Computed values

| compound | space group | system | functional | remark | result | experiment |
|---|---|---|---|---|---|---|
| HfZr2CN2 | P-3m1 | (10-10) face, 11.2 Å thin film | DFT (LDA) | doubtful: it includes the strain energy of another functional's geometry | surface energy per unit area 3.15 J/m^2 | - |
| Ag2GeS3 | Cmc2_1 | - | PET-MAD-S 1.6 (machine-learned potential) | - | volume per atom 22.4 A^3/atom | volume = 22.06 Å³/atom (diffraction) |
| LiLa4AuO8 | Cmmm | - | DFT-PBEsol | - | calculated max. energy gap near EF 1.747 eV; calculated gap between the highest occupied and lowest unoccupied levels 1.747 eV | - |
| MgZnO2 | P4/mmm | neutral Zn vacancy, 32-atom cell, from the pure elements | SevenNet-l3i5 (machine-learned potential) | - | defect formation energy 3.54 eV | - |
| WMoSi4 | I4_1/amd | (001) face, 11.7 Å thin film | DFT-PBEsol | - | average nearest-neighbour interatomic distance 2.548 Å; extent of the slab's atomic coordinates along the surface normal 10.24 Å; minimum interatomic distance 2.505 Å | - |
| SnGeSi4 | Cm | - | PET-OMAD-S (machine-learned potential) | - | E_f 0.06 eV atom⁻¹ | - |
| TaRuN | P4/nmm | - | MS2 | - | mean density of states in a window of roughly ±0.4 eV centred on EF 0.544 states/eV per atom | - |
| Ti3CN2 | P-3m1 | (10-10) face, 5.2 Å thin film | DFT-PBE | - | work function φ 3.82 eV | - |
| Nb6PtAu | Pm-3 | - | DFT (LDA) | - | E_f -0.29 eV atom⁻¹ | - |
| WMo2 | C2/m | - | DFT-PBEsol | - | volume per atom 15.5 A^3/atom | - |
| AlGaP2 | P-4m2 | - | PBE+D3(BJ) | - | ΔE_mix vs. F-43m AlP and F-43m GaP 3.592 meV/atom | - |
| CuPt-ordered InGaP2 | R3m | (11-20) face, 4.0 Å thin film | HSE06@PBE | - | calculated bandgap energy 2.57 eV | bulk Ga0.5In0.5P (CuPt-ordered, R3m): band gap = 1.85 eV (298 K, ordered alloy, smallest gap observed) |
| MnFeB8 | P2/m | (110) face, 7.5 Å thin film | DFT-r2SCAN | - | mean density of states in a window of roughly ±0.2 eV centred on EF 0.216 states/eV per atom; degree of spin polarisation around EF 2.78 %; highest spin moment of any atom 0.885 μB | - |
| GaAl4Sb5 | Imm2 | (100) face, 6.5 Å thin film | DFT-r2SCAN | - | E_vac − E_VBM 5.03 eV | - |
| CuAu-ordered Ga2SbAs | P-4m2 | neutral As_Ga, calculated in a cell of 32 atoms | DFT-PBE | - | mean radial displacement of the defect's first coordination shell (positive outward) 0.102 Å; largest displacement of a host atom 0.198 Å | - |
| PbSnTe2 | P4/mmm | (110) face, 13.0 Å thin film | PW91 | doubtful: it includes the strain energy of another functional's geometry | surface energy per unit area 0.06 J/m^2 | - |
| C15 ZrV2 | Fd-3m | Cr_V, 1 of 16 replaced | DFT-PBE | - | mean density of states in a window of roughly ±0.4 eV centred on EF 1.726 states/eV per atom | - |
| SnGeS2 | Cm | (010) face, 7.9 Å thin film | HSE03 | - | E_vac − E_VBM 5.09 eV | - |
| Bi3SbTe6 | Cm | 2D sheet, 2 monolayers | PBE+D3(BJ) | - | calculated bandgap energy 0.50 eV | - |
| AuIn2Sn2 | C2/m | (001) face, 12.7 Å thin film | PET-OMAD-S (machine-learned potential) | - | surface energy per unit area 0.39 J/m^2 | - |
| WAl5 | P6_322 | neutral Vac_W, calculated in a cell of 36 atoms | DFT-PBEsol | - | mean radial displacement of the defect's first coordination shell (positive outward) 0.000 Å; largest displacement of a host atom 0.049 Å | - |
| In4Se3S | - | Cd_In (site 4 of 4) in a sheet, 12.5% Cd doping | DFT-PBEsol | - | thickness excluding van der Waals radii 5.346 Å; average distance from the dopant site to its 4 nearest neighbors 2.657 Å; relative variation of the area per atom 2.609 % | - |
| orthorhombic arsenic | - | 2D sheet, 5 monolayers | PBE+D3(BJ) | - | cleaving energy 0.67 J/m^2 | - |
| titanium dioxide-II | Pbcn | (001) face, 7.4 Å thin film | SCAN | - | E_vac − E_VBM 6.98 eV | TiO2 (P42/mnm): ionisation energy = 7.36 eV (single crystal, (001) face, photoelectron spectroscopy) |
| InGaC3N6 | R3c | - | PET-MAD-S 1.6 (machine-learned potential) | - | E_f -0.11 eV atom⁻¹ | - |
| NbMoCN | P3m1 | (11-20) surface, 7.3 Å film | DFT-PBE | - | surface energy per unit area 2.46 J/m^2 | - |
| Ga3Al9O16N2 | P1 | far pair | r2SCAN+D3(BJ) | doubtful: it includes the strain energy of another functional's geometry | pair association energy (negative favors association) 0.069 eV | - |
| Cs2PbCdBr5Cl | Pmmm | - | DFT-PBEsol | - | electron effective mass 0.34 m₀ | - |
| monoclinic potassium chromium trifluoride | - | - | vdW-DF-cx+U | - | net magnetization 0.80 Bohr magnetons per atom | - |
| ScVC2 | R-3m | (11-20) face, 7.7 Å thin film | PET-MAD-S 1.6 (machine-learned potential) | - | surface energy per unit area 2.79 J/m^2 | - |
| hcp iron | - | - | DFT (LDA) | - | mean density of states in a window of roughly ±0.2 eV centred on EF 1.184 states/eV per atom; mean Fermi speed 3.817 10⁵ m/s | - |
| GaAlN2 | P3m1 | (11-20) surface, 4.7 Å film | DFT-PBEsol | - | surface energy per unit area 2.23 J/m^2 | - |